We ran GGA-PBEsol on TlAsGe₂N₄ (I-4, tetragonal) and found that its volume is 13.8 Å³ per atom.
We ran GGA-PBE on InPt intermetallic (Pm-3m, cubic) and found that its volume is 18.4 Å³ per atom.
Measurements on TiC (Fm-3m) find a volume of 10.13 Å³/atom (diffraction). When rock-salt titanium monocarbide (Fm-3m, cubic) is calculated with GFN1-xTB (tight binding), the volume is 9.8 Å³ per atom.
When the calcium silver scandium nitride CaAgScN₂ (R3m, rhombohedral) is calculated with PET-MAD-S 1.6 (machine-learned potential), the volume is 14.9 Å³ per atom.
We ran GGA-PBEsol on Mn6InGaN2 (P4/mmm) (-3% biaxial strain in the (001) plane) and found that its volume is 10.5 Å³ per atom.
In the lab, Cs2TeCl6 (Fm-3m) at ambient pressure shows a volume of 31.69 Å³/atom (diffraction). When vacancy-ordered double perovskite Cs2TeCl6 (Fm-3m) (at 1 GPa) is calculated with GGA-PBE, the volume is 31.9 Å³ per atom.
When SnSiO4 (Pmn21) (-0.75% biaxial strain in the (100) plane) is calculated with PET-MAD-S 1.6 (machine-learned potential), the volume is 9.8 Å³ per atom.
When ScBN₂ (P-62m, hexagonal) is calculated with rev-vdW-DF2, the volume is 10.7 Å³ per atom.